Calculated properties

Q: What does r2SCAN give for tetragonal RhSc5Mg4 [#123]?
A: The cell length a is 3.276 Å, the unit cell dimension c is 20.60 Å, the ρ is 3.192 g cm⁻³, the nearest-neighbor distance averaged over all atoms is 3.050 Å and the shortest nearest-neighbor distance is 2.780 Å.

Task: estimate the LDA result for a Ni_Co center in inverse Heusler CoFe2Si [#216] (1 in 8) (remark: doubtful: it includes the strain energy of another functional's geometry).
Answer: energy of substitution 0.4 eV

Task: estimate the r2SCAN result for a V_Cs⁰ center in cubic TlNaCs2F6 [#225] (40-atom cell).
Answer: computed widest band gap in the vicinity of the Fermi level 4.407 eV and computed energy of the lowest unoccupied state relative to the highest occupied state 0.000 eV

Task: estimate the HSE12 result for a S_Se center (site 2 of 4) in a sheet of Mo2WSe4Te2 (1 in 12).
Answer: computed widest band gap in the vicinity of the Fermi level 2.123 eV and computed energy of the lowest unoccupied state relative to the highest occupied state 2.123 eV

Q: What does r2SCAN+rVV10 give for orthorhombic CrRuO4 [#65] (remark: doubtful)?
A: The formation energy from the elements is -1.7 eV atom⁻¹.

Q: What does LDA give for a (100) slab of tetragonal InZrSc2 [#139] (13.1 Å film) (remark: doubtful: it includes the strain energy of another functional's geometry)?
A: The surface energy per unit area is 1.6 J/m^2.

Task: estimate the SCAN result for a V_As⁰ center (next to 1 As, 1 Au and 2 Pt) in rhombohedral AuPt3As8 [#148] (24-atom cell, from the pure elements) (remark: doubtful: it includes the strain energy of another functional's geometry).
Answer: formation energy E_f 2.1 eV

Task: estimate the HISS+SOC result for a sheet of TlHCl2 [P21/m] (1 layer).
Answer: VBM depth below vacuum 7.7 eV

Q: What does HSEsol give for a neutral Zr vacancy (next to 3 C) in Zr3AlCN [P-3m1] (36-atom cell)?
A: The DOS within ~0.4 eV of E_F is 0.348 states/eV per atom.

Task: estimate the HSE06 result for a Na_Mg center in monoclinic ordered MgSiP0.5As1.5 [#5] (1 in 8).
Answer: computed widest band gap in the vicinity of the Fermi level 0.867 eV, computed energy of the lowest unoccupied state relative to the highest occupied state 0.678 eV, total magnetic moment per cell 1 μ_B and maximum site-projected spin moment 0.252 μ_B

Q: What does MS1 give for a (100) slab of triclinic BaI4 [#2] (5.7 Å film)?
A: The VBM depth below vacuum is 6.5 eV.

Task: estimate the r2SCAN result for damiaoite (In2Pt).
Answer: cell volume per atom 22 A^3/atom
In experiments on In2Pt (Fm-3m), the volume is 21.48 Å³/atom (diffraction).

Q: What does HSE12s give for a sheet of monoclinic ordered Hf0.5Zr0.25Ti0.25Se2 [#12] (1 layer)?
A: The VBM depth below vacuum is 6.0 eV.

Q: What does LDA give for a (11-20) slab of hexagonal AgAuSr [#187] (9.4 Å film) (remark: doubtful)?
A: The work function φ is 3.3 eV.

Q: What does r2SCAN give for a Ni_Ga center in tetragonal GaHg2CuSe4 [#82] (1 in 5) (remark: doubtful: the moment doesn't fit the electron count, so bands are partly filled on this k-mesh)?
A: The total magnetic moment per cell is 2.764 μ_B and the maximum site-projected spin moment is 1.302 μ_B.

Task: estimate the SevenNet-0 (machine-learned potential) result for Ba2Ca2P2O [I4/mmm].
Answer: bulk modulus K 50 GPa

Q: What does PBEsol give for a (10-10) slab of trigonal GaCu4Pt [#164] (14.4 Å film)?
A: The surface energy per unit area is 1.1 J/m^2.

Task: estimate the SCAN result for MoWO6 [P4mm].
Answer: computed widest band gap in the vicinity of the Fermi level 0.413 eV and computed energy of the lowest unoccupied state relative to the highest occupied state 0.413 eV

Task: estimate the vdW-DF2 result for a H_i⁰ center in tetragonal Al2Y3 [#127] (30-atom cell, Al-rich) (remark: doubtful: it includes the strain energy of another functional's geometry).
Answer: formation energy E_f -1.0 eV

Task: estimate the vdW-DF3-opt1 result for a Hf_Cu center in beta-CuPd (25% Hf) (remark: doubtful: the average over energy may be far from the value at the Fermi level itself, and can even change the other way).
Answer: DOS within ~0.4 eV of E_F 0.386 states/eV per atom

Q: What does LDA give for a (110) film of GaAuZr (about 13 Å thick, with In for the outermost Ga)?
A: The DOS within ~0.2 eV of E_F is 0.649 states/eV per atom.

Task: estimate the MACE-MPA-0 (machine-learned potential) result for a (110) slab of cubic CuAu [#221] (10.8 Å film).
Answer: surface energy per unit area 0.9 J/m^2

Q: What does PBEsol give for a Cd_Tl center in monoclinic TlSbP2S6 [#4] (1 in 4)?
A: The total magnetic moment per cell is 1 μ_B and the maximum site-projected spin moment is 0.264 μ_B.

Q: What does PBEsol give for NaLiTiTeO6 [R3]?
A: The mixing energy relative to Na2TiTeO6 and Li2TiTeO6 in the R3 structure is 4.972 meV/atom.

Q: What does r2SCAN give for orthorhombic ordered Cs0.5Li0.5CuBr2 [#23]?
A: The harmonic mean of the directional hole effective masses is 1.749 m₀.

Q: What does BLYP give for a neutral P vacancy (site 2 of 3) in GaAlPSb [Pm] (24-atom cell, from the pure elements) (remark: doubtful: it includes the strain energy of another functional's geometry)?
A: The formation energy E_f is 3.0 eV.

Q: What does SCAN give for a Fe_Si center in monoclinic Si2CN4 [#7] (1 in 8)?
A: The computed energy of the lowest unoccupied state relative to the highest occupied state is 0.287 eV.

Q: What does HSE06 give for the (010) surface of HgZn3Te4 [Cm] (10.9 Å film)?
A: The computed energy gap is 2.0 eV.

Q: What does SevenNet-0 (machine-learned potential) give for a P_Te center (site 2 of 2) in monoclinic ordered GeS0.125Se0.625Te0.25 [#6] (1 in 4) (remark: doubtful: it includes the strain energy of another functional's geometry)?
A: The energy of substitution is 0.3 eV.

Task: estimate the HSE06 result for a Ta_Cu center in stannite HgCu2GeS4 (1 in 8).
Answer: computed widest band gap in the vicinity of the Fermi level 0.867 eV and computed energy of the lowest unoccupied state relative to the highest occupied state 0.867 eV
As measured, undoped HgCu2GeS4 (high-temperature orthorhombic, Pmn21) has a band gap of 1.6 eV.

Task: estimate the HSE12s result for the (110) surface of Y2RuCo [Fm-3m] (7.1 Å film).
Answer: computed energy gap 0.0 eV

Q: What does LDA give for cubic AlY3N [#221]?
A: The R(589 nm) is 59.30 %, the n at 589 nm is 4.138, the extinction coefficient at 589 nm is 3.778, the n at 193 nm is 1.295 and the extinction coefficient at 193 nm is 1.715.